{"formula": "H1 I1 Ni1", "sg": "P63/mmc", "case": "under uniaxial strain of +1.5% in the [0001] direction", "xc": "r²SCAN", "remark": "doubtful", "electronic DOS in a window of about ±0.2 eV centered on the Fermi energy [states/eV per atom]": 0.451}
{"formula": "In2PSb", "sg": "R3m", "case": "at 2 GPa", "xc": "GGA-PBE", "remark": "doubtful", "electronic DOS in a window of about ±0.2 eV centered on the Fermi energy [states/eV per atom]": 0.057}
{"formula": "TiAlSb2", "sg": "P-4m2", "xc": "GGA-PBE", "electronic DOS in a window of about ±0.2 eV centered on the Fermi energy [states/eV per atom]": 0.931, "mean Fermi speed [10⁵ m/s]": 1.589, "electron spin polarization in an energy window around E_F [%]": 91.68, "largest local spin magnetic moment μ_spin [Bohr magnetons]": 0.803, "isotropically averaged Drude plasma energy [eV]": 1.687, "intraband plasma frequency ω_p (E ∥ ab) [eV]": 1.801}
{"formula": "bct indium metal", "case": "2 GPa", "experiment": "In (I4/mmm) at ambient pressure: plasma energy 10.9 eV (unrestricted Drude plus two-Lorentz fit)", "xc": "WC", "electronic DOS in a window of about ±0.2 eV centered on the Fermi energy [states/eV per atom]": 0.425, "mean Fermi speed [10⁵ m/s]": 15.71, "isotropically averaged Drude plasma energy [eV]": 11.13, "intraband plasma frequency ω_p (E ∥ ab) [eV]": 11.35, "intraband plasma energy for polarisation parallel to the c axis [eV]": 10.67, "ρ × λ (directional average) [10⁻¹⁶ Ω m²]": 6.739}
{"formula": "Mo1 Re1 S4", "sg": "P-6m2", "case": "6 GPa", "xc": "rev-vdW-DF2", "electronic DOS in a window of about ±0.2 eV centered on the Fermi energy [states/eV per atom]": 0.452}
{"formula": "heazlewoodite (trinickel disulphide)", "case": "+3% (0001) biaxial strain", "xc": "GGA-PBE", "electronic DOS in a window of about ±0.2 eV centered on the Fermi energy [states/eV per atom]": 0.449, "energy relative to the unstrained structure [meV/atom]": 18.79, "mean in-plane normal stress in the tension-positive convention [GPa]": 6.941}
{"formula": "Ba2 Mo1 S6 Ti1", "sg": "P-3m1", "xc": "LDA", "electronic DOS in a window of about ±0.2 eV centered on the Fermi energy [states/eV per atom]": 0.467}
{"formula": "ordered Sn0.375Si0.625", "sg": "Cm", "case": "8 GPa", "xc": "r²SCAN", "electronic DOS in a window of about ±0.2 eV centered on the Fermi energy [states/eV per atom]": 0.102}
{"formula": "C1 Nb1 Si1 Ti1", "sg": "R3m", "xc": "rSCAN", "electronic DOS in a window of about ±0.2 eV centered on the Fermi energy [states/eV per atom]": 0.585, "mean Fermi speed [10⁵ m/s]": 4.295}
{"formula": "Al3 Co1 Ni1 Pt1", "sg": "P4mm", "case": "cell parameters taken from RhCoPtAl3", "xc": "vdW-DF2", "electronic DOS in a window of about ±0.2 eV centered on the Fermi energy [states/eV per atom]": 0.486, "electron spin polarization in an energy window around E_F [%]": -9.12, "largest local spin magnetic moment μ_spin [Bohr magnetons]": 0.606}
{"formula": "C1 Si3", "sg": "P-4m2", "xc": "r²SCAN", "electronic DOS in a window of about ±0.2 eV centered on the Fermi energy [states/eV per atom]": 0.101}
{"formula": "Ag1 Ca2 Co1", "sg": "P4/mmm", "xc": "GGA-PBEsol", "electronic DOS in a window of about ±0.2 eV centered on the Fermi energy [states/eV per atom]": 0.987, "mean Fermi speed [10⁵ m/s]": 2.591, "electron spin polarization in an energy window around E_F [%]": -62.86, "largest local spin magnetic moment μ_spin [Bohr magnetons]": 0.949}
{"formula": "bcc columbium", "experiment": "shear modulus 37.5 GPa (bcc, polycrystal, 298 K, commercial purity), Young's modulus 103 GPa (wire), C11 252.7 GPa (bcc, single crystal), C12 134.7 GPa (bcc, single crystal)", "xc": "optB86b-vdW", "electronic DOS in a window of about ±0.2 eV centered on the Fermi energy [states/eV per atom]": 1.505, "mean Fermi speed [10⁵ m/s]": 5.644, "modulus of rigidity (Hill average) [GPa]": 29.23, "modulus of elasticity (Hill average) [GPa]": 83.18, "single-crystal elastic constant C11 [GPa]": 257.9, "single-crystal elastic constant C12 [GPa]": 140.9}
{"formula": "AgY2Ge2", "sg": "P4/mbm", "case": "+2% biaxial strain in the (100) plane, other dimensions held", "xc": "GGA-PBEsol", "remark": "doubtful: the average over energy may be far from the value at the Fermi level itself, and can even change the other way", "electronic DOS in a window of about ±0.2 eV centered on the Fermi energy [states/eV per atom]": 0.502}
{"formula": "Sr2TiNbO6", "sg": "Fm-3m", "case": "+0.5% uniaxial strain along [110]", "xc": "GGA-PBEsol", "electronic DOS in a window of about ±0.2 eV centered on the Fermi energy [states/eV per atom]": 0.204, "energy relative to the unstrained structure [meV/atom]": 0.222, "applied uniaxial stress (σ > 0 for tension) [GPa]": 1.223}
{"formula": "Hg1 La3 N1", "sg": "Pm-3m", "case": "1 GPa", "xc": "r²SCAN", "electronic DOS in a window of about ±0.2 eV centered on the Fermi energy [states/eV per atom]": 0.774}
{"formula": "WTiO4", "sg": "Cmmm", "xc": "LDA", "electronic DOS in a window of about ±0.2 eV centered on the Fermi energy [states/eV per atom]": 0.616}
{"formula": "O6 Pb2 Ta1 Ti1", "sg": "P4/mmm", "case": "under uniaxial strain of +0.5% in the [100] direction", "xc": "TPSS", "electronic DOS in a window of about ±0.2 eV centered on the Fermi energy [states/eV per atom]": 0.288, "electron spin polarization in an energy window around E_F [%]": 24.97}
{"formula": "rock-salt SiC", "sg": "Fm-3m", "xc": "optB86b-vdW", "electronic DOS in a window of about ±0.2 eV centered on the Fermi energy [states/eV per atom]": 0.146}
{"formula": "Li2 Zn1", "sg": "I4/mmm", "xc": "GGA-PBE", "electronic DOS in a window of about ±0.2 eV centered on the Fermi energy [states/eV per atom]": 0.389, "mean Fermi speed [10⁵ m/s]": 7.843}
{"formula": "Au1 In3", "sg": "C2/m", "xc": "LDA", "electronic DOS in a window of about ±0.2 eV centered on the Fermi energy [states/eV per atom]": 0.416}
{"formula": "Pb2Ag2CTe", "sg": "P-6m2", "case": "on the lattice of Ba2Ag2CTe", "xc": "LDA", "electronic DOS in a window of about ±0.2 eV centered on the Fermi energy [states/eV per atom]": 0.373}
{"formula": "ordered KAl1.5Ga1.5", "sg": "R3m", "case": "cell parameters taken from K2In3Ga3", "xc": "PW91", "electronic DOS in a window of about ±0.2 eV centered on the Fermi energy [states/eV per atom]": 0.310}
{"formula": "ordered Hf0.75Ti0.25N", "sg": "Pm-3m", "xc": "PW91", "electronic DOS in a window of about ±0.2 eV centered on the Fermi energy [states/eV per atom]": 0.367}
{"formula": "Ba2 O6 Pb1 Sn1", "sg": "P4/mmm", "xc": "PW91", "remark": "doubtful", "electronic DOS in a window of about ±0.2 eV centered on the Fermi energy [states/eV per atom]": 0.116}
{"formula": "Li1 Pd2 Sn1", "sg": "Fm-3m", "xc": "GGA-PBEsol", "electronic DOS in a window of about ±0.2 eV centered on the Fermi energy [states/eV per atom]": 0.397, "mean Fermi speed [10⁵ m/s]": 8.640, "isotropically averaged Drude plasma energy [eV]": 7.466, "ρ × λ (directional average) [10⁻¹⁶ Ω m²]": 8.123}
{"formula": "titanium monoaluminide", "sg": "P-6m2", "case": "+0.8% (11-20) biaxial strain", "xc": "GGA-PBEsol", "electronic DOS in a window of about ±0.2 eV centered on the Fermi energy [states/eV per atom]": 1.256, "mean Fermi speed [10⁵ m/s]": 2.933, "energy relative to the unstrained structure [meV/atom]": 0.548, "mean in-plane normal stress in the tension-positive convention [GPa]": 1.054}
{"formula": "Al1 As1 C2 Ti4", "sg": "P-6m2", "case": "under uniaxial strain of +3% in the [1-100] direction", "xc": "r²SCAN", "electronic DOS in a window of about ±0.2 eV centered on the Fermi energy [states/eV per atom]": 0.488, "energy relative to the unstrained structure [meV/atom]": 6.743, "applied uniaxial stress (σ > 0 for tension) [GPa]": 5.868}
{"formula": "Cr3 S4", "case": "2D sheet, cell parameters taken from Cr3Se4", "xc": "GGA-PBEsol", "electronic DOS in a window of about ±0.2 eV centered on the Fermi energy [states/eV per atom]": 0.499, "electron spin polarization in an energy window around E_F [%]": 94.45, "largest local spin magnetic moment μ_spin [Bohr magnetons]": 3.168}
{"formula": "Al6 Cu1 Pt2", "sg": "P-3m1", "xc": "GGA-PBEsol", "electronic DOS in a window of about ±0.2 eV centered on the Fermi energy [states/eV per atom]": 0.339}
{"formula": "Fe1 Ni2 O3", "sg": "P-3m1", "case": "+1.6% (10-10) biaxial strain", "xc": "vdW-DF-C09", "remark": "not the ground state", "electronic DOS in a window of about ±0.2 eV centered on the Fermi energy [states/eV per atom]": 1.004, "electron spin polarization in an energy window around E_F [%]": -35.68, "largest local spin magnetic moment μ_spin [Bohr magnetons]": 3.531, "energy relative to the unstrained structure [meV/atom]": 2.153, "mean in-plane normal stress in the tension-positive convention [GPa]": 2.618}
{"formula": "Ag3 Pt1", "sg": "P2/m", "xc": "GGA-PBE", "electronic DOS in a window of about ±0.2 eV centered on the Fermi energy [states/eV per atom]": 0.351, "mean Fermi speed [10⁵ m/s]": 8.124}